First-principles data

According to an optimally tuned hybrid with spin-orbit coupling, Te2O5 (P2_1) has a calculated energy gap of 3.80 eV.
According to r2SCAN, the (001) surface of LaHfPd6 (P4/mmm) has a surface energy per unit area of 1.40 J/m^2.
At the HSE06 level, MoO3 (Pbcn) shows an ε_inf of 4.62, a lowest optical phonon frequency at Γ of 26 1/cm and a highest phonon frequency at Γ with the non-analytical term correction of 1080 1/cm. Experiment gives MoO3 (Pnma) an electronic permittivity of 5.31.
At the GW (G0W0@r²SCAN) level, GeAsSe (Pnna) (start: r²SCAN) shows a calculated energy gap of 2.25 eV.
At the r²SCAN+rVV10 level, chalcopyrite ZnSnP2 (I-42d) shows a κph,a (300 K, r2SCAN BTE) of 39.90 W/mK, a b-axis κl at T = 300 K obtained by solving the BTE with the r²SCAN functional of 39.90 W/mK, a κph ∥ c (300 K, BTE, r2SCAN) of 41.15 W/mK, a Λ at κ_cum/κL = 0.5 (r2SCAN phonon BTE, 300 K) of 437.3 nm, a directionally averaged lattice thermal conductivity κl at 300 K for a monoisotopic composition (Peierls–Boltzmann equation, r2SCAN) of 46.45 W/mK and a four-phonon (4ph) share of scattering among the phonons responsible for heat transport at 300 K from the Peierls–Boltzmann equation in r2SCAN of 15.9 %. Experimentally, it has a thermal conductivity of 4.2 W/(m K) (polycrystal, 300 K, flash thermal diffusivity).
At the r2SCAN level, the (30-31) surface of SmAg2Zn3 (P6/mmm) shows a surface energy per unit area of 1.19 J/m^2.
At the Boltzmann equation in r²SCAN level, zinc-blende AlP (F-43m) shows a wave-like tunneling fraction of the lattice thermal conductivity at 300 K from the Boltzmann transport equation with r2SCAN of 0.00 %, a lattice thermal conductivity anisotropy ratio κ_max/κ_min at 300 K (BTE, r2SCAN) of 1.00, a lowest principal lattice thermal conductivity at 300 K from the phonon Boltzmann equation with r2SCAN force constants of 106.58 W/mK, a mean relative phonon linewidth at 300 K (BTE, r2SCAN) of 0.30 % and a directionally averaged lattice contribution to the thermal conductivity at 300 K (DFT, r2SCAN) of 107.0 W/mK. Experiment gives AlP (F-43m) a thermal conductivity of 0.9 W/(cm K) (zincblende).
According to r²SCAN+rVV10, Bi2O2S (Pnnm) has a ΔEf of -1.11 eV per atom.
According to r2SCAN, Ca3Al (Pm-3m) has a modulus of rigidity (G) of 16 GPa and a modulus of elasticity of 41 GPa.
At the r2SCAN level, the (103) surface of NbMo3 (Immm) shows a surface energy per unit area of 3.16 J/m^2.
According to r2SCAN, DyAgIn2 (I4/mmm) has a mean atomic volume of 22.8 Å3/atom.
At the r2SCAN level, beta-NdIr2Si2 shows a ΔEf of -1.12 eV per atom.
At the r²SCAN+DMFT at 600 K with no U on the anions level, HfTiN (Pmn2_1) (double counting: following, bands: r2scan, kelvin: 600, wavelength: 633) shows a paramagnetic gap from the DMFT optics calculation of 0.0 eV, a DMFT reflectance at 633 nm of 49 %, an α(633 nm) from DMFT of 52.6 per μm, a DMFT optical spectral weight below 0.5 eV relative to band theory of 96 %, a solar absorptance αs of the smooth metallic surface (DMFT) of 48 % and a DMFT luminous transmittance of a 10 nm thick film of 26.7 %.
At the r2SCAN level, ZnSiAsP (I2_12_12_1) shows a κph,a (300 K, r2SCAN BTE) of 20.62 W/mK, a b-axis κl at T = 300 K obtained by solving the BTE with the r²SCAN functional of 20.12 W/mK, a κph ∥ c (300 K, BTE, r2SCAN) of 19.06 W/mK, a Λ at κ_cum/κL = 0.5 (r2SCAN phonon BTE, 300 K) of 302.5 nm, a directionally averaged lattice thermal conductivity κl at 300 K for a monoisotopic composition (Peierls–Boltzmann equation, r2SCAN) of 20.62 W/mK and a 4ph share of heat-carrying phonon scattering at T = 300 K in r2SCAN of 6.44 %.
According to r2SCAN, the (10-10) surface of MgNi2Sn2 (P-3m1) (no spin) has a surface energy per unit area of 1.00 J/m^2.
According to PBEsol, Ti2NbSn (Fm-3m) has a ΔEf of -0.30 eV per atom.
According to r²SCAN+rVV10, enargite-type Cu3PSe4 has a ΔEf of -0.20 eV per atom.
At the strained cells' stresses (r²SCAN+rVV10) level, BaSnS3 (Pnma) shows a longitudinal (P-wave) modulus fed into AMSET of 96 GPa.
At the HSE06 level, Hg3V2O8 (Cmce) shows a ΔEf of -1.43 eV per atom.
According to PBEsol, NiAs-type ScTe (P63/mmc) has a resistivity of a square wire of width 8 nm at 300 K of 45.8 μΩ-cm.
According to HSE06, RbAgHfTe3 (P21/m) has a calculated energy gap of 0.74 eV.
According to r2SCAN, HfNi2Si3 (I4/mmm) has a bulk modulus of 178 GPa.
According to the Boltzmann equation for a metal (on r²SCAN's electron-phonon coupling, with PBEsol's spin-orbit correction), Sc4GeTe3 (Cmmm) has a conduction-electron mean free path at 300 K calculated with r2SCAN plus any correction for spin-orbit interaction of 6.4 nm, a ρph(300 K) from r2SCAN with any SOC correction of 35.14 μΩ-cm, a r2SCAN resistivity of a square wire of width 8 nm at 300 K, including any spin-orbit correction of 52.7 μΩ-cm, a Drude momentum relaxation time of electrons at 300 K in r2SCAN, with any spin-orbit coupling correction included of 13.6 fs, a maximum-to-minimum directional resistivity ratio from r2SCAN with any spin-orbit coupling correction of 1.24 and an electrical resistivity due to phonon scattering at 300 K in the direction of highest conductivity (r²SCAN plus any spin-orbit coupling correction) of 31.11 μΩ-cm.
According to r²SCAN with independent particles and HSE06's gap, at 589 nm, AsIO5 (Cc) (gap: HSE06, wavelength: 589, thickness: 500) has a refractive index at 589 nm (for photon energies below the direct gap) of 2.02 and a double refraction at 589 nm (if that is longer than the direct-gap wavelength) of 0.172.
According to HSE06+D3, HgCdTeSe (R3m) has a calculated minimum direct band gap of 0.17 eV, a calculated band gap with SOC of 0.00 eV, a density ρ of 7.03 g/cm^3 and a signed distance to the hull of all other phases (positive above) of 71 meV per atom.
At the Meep, on r²SCAN level, Sc6Al2O (Fm-3m) shows an extinction ratio of the wire-grid polariser at a wavelength of 365 nm of 17.1 dB and a WGP transmission T (λ = 365 nm) of 63 %.
At the PBE0 level, Ba3Sc4O9 (R-3m) shows a magnetic moment per atom of 0.00 μB per atom.
According to Boltzmann equation in r²SCAN, with Cd's mass set to 65.4, chalcopyrite CdSiAs2 (temperature: 300, mass of: Cd, mass: 65.4) has a κl,avg (300 K, BTE, r2SCAN, mass of one element modified) of 10.30 W/mK, a largest principal value of the r2SCAN BTE lattice thermal conductivity tensor at 300 K with the mass of one element artificially altered of 10.83 W/mK, a smallest principal component of the lattice thermal conductivity tensor at 300 K from the Boltzmann transport equation with r²SCAN and a modified mass for one element of 9.25 W/mK, a ratio of κph along the most conductive direction to that along the least conductive at 300 K with one element assigned a different mass (Boltzmann transport, r²SCAN meta-GGA) of 1.17, a κ_lat (avg., isotopically pure, 300 K, r2SCAN-BTE, mass of one element modified) of 10.43 W/mK and a mean relative phonon linewidth at 300 K (BTE, r2SCAN, one element's mass changed) of 0.77 %.
According to r2SCAN, antiperovskite Sc3AlC (Pm-3m) has a modulus of rigidity (G) of 91 GPa and a modulus of elasticity of 212 GPa.
At the the RPA on formation and cohesion (on r²SCAN's orbitals) level, Li2IrGa (F-43m) shows a formation energy in the random phase approximation of -0.40 eV per atom and a RPA atomization energy per atom of 3.60 eV per atom.
According to r²SCAN with the gap of HSE06, with independent particles, TeSO5 (P-1) has an extinction coefficient k of the film at 365 nm of 0.00 and a n_film(365 nm) of 1.99.
At the DD-r²SCANH with spin-orbit coupling level, Sr4Cu2O7 (Cmmm) shows a calculated energy gap of 2.86 eV.